First-principles data

r2SCAN predicts that KAcSeTe [R3m] has a calculated widest band gap in the vicinity of the Fermi level of 2.390 eV and a calculated ε(lowest unoccupied) − ε(highest occupied) of 2.390 eV. rev-vdW-DF2 gives TiBrClI [P2_1/m] a density ρ of 4.136 g/cm³, a mean nearest-neighbour distance of 2.539 angstrom, an a-axis lattice constant of 6.382 angstrom, a length of lattice vector b of 5.929 angstrom, a c-axis lattice parameter of 6.823 angstrom and a lattice angle β of the conventional cell of 115.5 deg. WC predicts that the (110) Al2NiNb surface [P4/mmm] (10.1 Å film) has a density of states within about 0.2 eV of the Fermi energy of 0.472 states/eV per atom. MACE-MPA-0 (machine-learned potential) gives PtNi4Co2Mn [Fmm2] a compression modulus of 188 GPa. PBEsol gives the (110) SnIr2Sc3 surface [P4/mmm] (8.8 Å film) an E_vac − E_F of 3.90 eV. LDA gives the (001) surface of InGa2AlS6 [C2/c] (12.4 Å film) a VBM depth below vacuum of 6.33 eV. rev-vdW-DF2 predicts that a two-dimensional (2D) nanosheet of VHf3Te8 [R-3m] (2 layers) has a density of states within about 0.2 eV of the Fermi energy of 0.478 states/eV per atom and a spin polarization around the Fermi energy of 62.14 %. LDA predicts that the (10-10) Nb2C surface [P-3m1] (5.4 Å film) has a density of states within about 0.2 eV of the Fermi energy of 1.065 states/eV per atom. r2SCAN gives a substitutional gold impurity at the palladium site in AlPd2Ti2Sb [I-42d] (1 in 8) a calculated widest band gap in the vicinity of the Fermi level of 0.670 eV and a calculated ε(lowest unoccupied) − ε(highest occupied) of 0.000 eV. r2SCAN gives a substitutional silver impurity at the rhodium site in Co4Rh2Ir [C2/m] (1 in 10) a density of states within about 0.4 eV of the Fermi energy of 0.971 states/eV per atom, a spin polarization around the Fermi energy of -52.95 %, a total magnetic moment per cell of 48.89 μ_B and a maximum spin magnetic moment on a single atom of 2.059 μ_B. LDA gives a substitutional mercury impurity at the gold site in Al2Ag3Au3 [P-62m] (1 in 9) (remark: doubtful: it includes the strain energy of another functional's geometry) an energy of substitution of 0.90 eV. HSE06 gives a (100) slab of NiRb3O2 (about 9 Å thick, with Cs for the outermost Rb) a CBM depth below vacuum of 1.15 eV. MACE-MPA-0 (machine-learned potential) gives NpTh3O4Se4 [I4mm] a polycrystalline shear modulus in the Voigt-Reuss-Hill approximation of 46.89 GPa, a polycrystalline Young's modulus (Hill) of 123.7 GPa, an ω_max(Γ) of the simulation cell of 501.4 cm^-1, a ΔH_mix relative to NpOSe (P4/nmm) and ThOSe (P4/nmm) of 27.01 meV atom⁻¹, a Poisson's ratio (Hill) of 0.319 and a longitudinal acoustic velocity (polycrystalline average) of 4.277 km/s. PBEsol gives InCu2Rh [I-4m2] an enthalpy of formation of -0.12 eV atom⁻¹. r2SCAN+rVV10 gives the (111) surface of Pd [Fm-3m] (4.5 Å film) an E_vac − E_F of 5.29 eV. In experiments on the (111) surface of Pd (Fm-3m), the work function is 5.9 eV ((111) face). AM05 predicts that the (11-20) surface of Hf2Ta2CN3 [P-3m1] (4.6 Å film) has a calculated band gap of 0.00 eV.